DFT results

compound & space group & method & E$_f$ [eV per atom] & measured \\
\hline
shandite Rh$_3$Sn$_2$S$_2$ & - & r2SCAN+rVV10 & -0.57 & - \\
Ho3CoO6 & R-3 & r²SCAN & -3.23 & - \\
hexagonal BiPO$_4$ & P3$_1$21, no. 152 & r2SCAN+rVV10 & -2.12 & BiPO4 (monoclinic, P21/c): formation enthalpy = -1173 kJ/mol \\
YAlSe$_3$ & Pm, no. 6 & HSE06 & -1.56 & - \\
LaSnGe & Cmcm & r2SCAN+rVV10 & -0.76 & - \\
Ag$_2$SO$_3$ & P2$_1$/c, no. 14 & r²SCAN & -0.79 & formation enthalpy = -490.8 kJ/mol (compiled table of standard values) \\
Sr$_2$Hf$_7$O$_{16}$ & R-3, no. 148 & r2SCAN0 & -3.80 & - \\
RbAlS$_3$ & Cc, no. 9 & r²SCAN & -1.18 & - \\
spinel Lu$_2$CdSe$_4$ & - & r²SCAN & -1.72 & - \\
P$_2$Te$_3$O$_{11}$ & P2$_1$/c, no. 14 & r2SCANh & -1.62 & formation enthalpy = -2594.4 kJ/mol (298 K) \\
Hf3Cu4Si4 & Immm & r²SCAN & -0.54 & - \\
Cu$_2$HgGeTe$_4$ & I-4, no. 82 & r2SCAN+rVV10 & -0.11 & - \\